Simulation summary

Compound; Symmetry; measured; Method; Remark; Computed energy gap [eV]
Ni3Ta2S8; #55; -; hybrid DFT (HSE06); -; 1.09
TcSb2; #58; -; hybrid DFT (HSE06); -; 0.00
Nb4CuTe2Se6; #12; -; r²SCAN+rVV10; -; 0.00
Cs3PrSb2O6; P-3m1; -; hybrid DFT (HSE06); 4f levels left out; 3.95
Ag2Mg5Ba; #71; -; DFT (r2SCAN); -; 0.00
CdHf4N3; P63/mmc; -; DFT (r2SCAN); -; 0.00
lautite (CuAsS); Pnma; -; DFT (PBEsol); -; 0.00
Ti4CN3; #139; -; DFT (r2SCAN); -; 0.00
KTP-type AgTiO5P; -; -; hybrid DFT (HSE06); -; 4.15
Ag16MgCd7Si8S32; Cm; -; r²SCANh; -; 2.25
Ag8Hg3Ge4WO16; #1; -; hybrid DFT (HSE06); -; 0.73
CaAg2SiS4; I222; -; hybrid DFT (HSE06); -; 1.46
SrTe3O8; #84; -; DD-r²SCANH with spin-orbit coupling; -; 4.47
InYO3; #62; InYO3 (P63cm): band gap 3.8 eV (powder, diffuse reflectance edge); hybrid DFT (HSE06); -; 4.34
Zn2Si2AsP3; #5; -; G0W0 with spin-orbit coupling; -; 2.03
Na16Rb8Sb7AsSe32; #121; -; HSEsol; -; 2.51